compound & space group & system & theory & remark & result & expt. \\
\hline
BiCo₂AuO₄ & C2/m & -2% biaxial strain in the (001) plane & GGA-PBEsol & doubtful & E_strain 9.081 meV atom⁻¹ & - \\
Al₆CuAg & P4/mmm & -0.8% biaxial strain in the (001) plane & LDA & - & cell volume per atom 15 Å³/atom & - \\
Ca2PbSnO6 & I4/m & at 6 GPa & AM05 & - & cell volume per atom 13 Å³/atom & - \\
CaF2 & Fm-3m & +3% uniaxial strain along [001], other dimensions held & PET-OMat-S (machine-learned potential) & - & E_strain 5.918 meV atom⁻¹; uniaxial stress (+ tensile, − compressive) 4.420 GPa & - \\
GaPtLi₂ & F4̄3m & - & optB88-vdW & - & average DOS within approximately ±0.2 eV of the Fermi level 0.347 states/eV per atom; average band velocity magnitude at EF 8.453 10⁵ m/s & - \\
Al₂MoKF₆ & Fm3̄m & on the lattice of KMoTl2F6 & LDA & - & maximum local spin moment 2.362 μB & - \\
TiO₂ (titanium dioxide) & P4₂/nmc & on the lattice of ZrO2 & r2SCAN0 & - & calculated Eg 4.1 eV & unstrained TiO2 (phase not stated): band gap 3.2 eV \\
diaspore (AlHO2) & Pnma & - & GGA-PBE & - & ρ_calc 3.293 g/cm3; mean nearest-neighbour (NN) spacing 1.385 Å; unit-cell parameter a 9.504 Å; b 2.872 Å; c lattice constant 4.433 Å; mean distance between the aluminum site and the 6 closest atoms 1.934 Å & density 3.378 g/cm³ (diaspore, X-ray), a = 9.421, b = 2.845, c = 4.401 Å (diffraction, on the paper's own axes) \\
ordered LiTa₀.₅Nb₀.₅Se₃ & R3 & - & GGA-PBE & - & mh* (harmonic average over directions) 0.461 mₑ & - \\
SnSc₂PdO₆ & P6̄m2 & - & MACE-MPA-0 (machine-learned potential) & - & lowest zone-centre optic mode frequency (negative when imaginary) 75.05 cm-1 & - \\
VZrHfN₃ & P3m1 & -1.6% biaxial strain in the (0001) plane & GGA-PBEsol & doubtful & cell volume per atom 10 Å³/atom & - \\
HfSiO₄ (hafnium silicate) & I4₁md & - & MACE-MPA-0+D3(BJ) (machine-learned potential) & - & cell volume per atom 10 Å³/atom & HfSiO4 (I41/amd): volume 10.73 Å³/atom (diffraction) \\
NbLi₈K₂SbO₁₀ & P1 & - & GGA-PBE & - & mh* (harmonic average over directions) 2.554 mₑ & - \\
Ag2ZnIn2S5 & P3m1 & +4.5% biaxial strain in the (0001) plane, other dimensions held & LDA & - & average DOS within approximately ±0.4 eV of the Fermi level 0.350 states/eV per atom & - \\
TiCoCuAl & P4mm & -0.5% uniaxial strain along [100] & GGA-PBEsol & - & c lattice constant 6.442 Å; ρ_calc 6.484 g/cm3; mean nearest-neighbour (NN) spacing 2.493 Å; minimum first-shell distance around Cu 2.530 Å; largest Cu–ligand distance in the first coordination shell 3.048 Å; mean strain normal to the load axis 0.167 % & - \\
TiSiO₄ (titanium orthosilicate) & F4̄3m & - & r²SCAN & - & effective mass of electrons 3.87 mₑ & - \\
C40 vanadium disilicide & - & - & GGA-PBE & - & average DOS within approximately ±0.2 eV of the Fermi level 0.587 states/eV per atom & - \\
Bi₂Ag₃SbSe₆ & P3̄m1 & - & GGA-PBE & - & ΔEf -0.2 eV per atom & - \\
In3GaAl2P6 & P3m1 & - & PBEsol+D3(BJ) & - & effective mass of electrons 0.13 mₑ & - \\
ZrNbTi2Si4 & Pmmm & - & GGA-PBE & doubtful: it includes the strain energy of another functional's geometry & ΔEf -0.5 eV per atom & - \\
Fe₂CdSiO₆ & P3̄m1 & - & PET-OMat-S (machine-learned potential) & without LO-TO splitting & highest phonon wavenumber at q = 0 (without LO–TO splitting) 757 cm-1 & - \\
rock-salt vanadium nitride & - & - & LDA & - & cell volume per atom 8 Å³/atom & volume 8.82 Å³/atom (293 K, diffraction) \\
PbHfBa₂O₆ & P4/mmm & -1.2% uniaxial strain along [001] & r2SCAN+SOC & - & E_strain 1.717 meV atom⁻¹; uniaxial stress (+ tensile, − compressive) -3.070 GPa & - \\
ordered Si₀.₅Ge₀.₅ & Amm2 & -1.2% biaxial strain in the (100) plane & PBE0 & - & calculated lowest direct bandgap 1.764 eV & - \\
MoSn2 & P6222 & - & GGA-PBE & - & cell volume per atom 20 Å³/atom & - \\
c-sodium thioantimonate & - & +1% uniaxial strain along [111] & MACE-MPA-0+D3(BJ) (machine-learned potential) & - & E_strain 0.100 meV atom⁻¹; uniaxial stress (+ tensile, − compressive) 0.131 GPa & - \\
InGaNAs & R3m & - & GGA-PBEsol & - & average DOS within approximately ±0.2 eV of the Fermi level 0.328 states/eV per atom & - \\
NiFe₄ & Fmmm & -1% biaxial strain in the (001) plane & EAM (force field) & - & E_strain 2.360 meV atom⁻¹; mean in-plane stress (negative in compression) -3.311 GPa & - \\
SnTiGe₂O₈ & Cmmm & - & GGA-PBEsol & - & cell volume per atom 10 Å³/atom & - \\
HfTaCN & R3m & - & GGA-PBEsol & - & calculated Eg 0.0 eV & - \\
Ge₂SbGaSe₅ & P3m1 & - & LDA & - & cell volume per atom 22 Å³/atom & - \\
In₃ScO₆ & Cm & - & SevenNet-l3i5 (machine-learned potential) & - & cell volume per atom 13 Å³/atom & - \\